With GGA-PBEsol, we obtain for rhombohedral GeSi3C3Sn (space group R3m) a mean density of states in a window of roughly ±0.4 eV centred on E_F of 0.136 states/eV per atom. With HSE, we obtain for In incorporated on the Si sublattice (In_Si) in rhombohedral ZrSiC2 (space group R3m) (1 in 7) (remark: doubtful) a total spin moment per cell of 0.499 Bohr magnetons and a maximum spin magnetic moment on a single atom of 0.025 Bohr magnetons. With PET-OMAD-S (machine-learned potential), we obtain for trigonal TlGaPAs (space group P3m1) an average volume per atom of 25 Å³ per atom. With GGA-PBE, we obtain for Br incorporated on the Te sublattice (Br_Te) in wurtzite MgTe (space group P6_3mc) (under -0.5% of biaxial strain in the (0001) plane, 1 in 18) a calculated largest energy gap near the Fermi level of 2.092 eV and a calculated HOMO-LUMO gap of 0.000 eV. Experiment gives undoped MgTe (β, wurtzite, P63mc) a band gap of 3.49 eV (direct). Calculations on rhombohedral Zn2SnGeO6 (space group R3) with MACE-MPA-0 (machine-learned potential) yield an arithmetic mean of the Voigt and Reuss shear moduli of 40.53 GPa, a Hill-averaged Young's modulus of 111.4 GPa, a highest Gamma-point phonon wavenumber of the calculated cell of 606.5 1/cm, a ν_H of 0.375, a longitudinal sound speed in the polycrystalline material of 5.696 km s⁻¹ and a polycrystalline transverse sound velocity of 2.549 km s⁻¹. Calculations on a neutral Se vacancy (site 2 of 3) in a sheet of ZrSSe (24-atom cell, from the pure elements) with PW91 (remark: doubtful: it includes the strain energy of another functional's geometry) yield a formation energy E_f of 2.7 eV. Calculations on Bi2TeI (space group R-3m) with r²SCAN+D3(BJ) yield a length of lattice vector a of 4.385 Å and a lattice constant c of 55.14 Å. As measured, it has a = 4.38 Å (XRD). Calculations on orthorhombic MnCoPdNi (space group Pmm2) with PET-OMat-S (machine-learned potential) yield an average volume per atom of 13 Å³ per atom.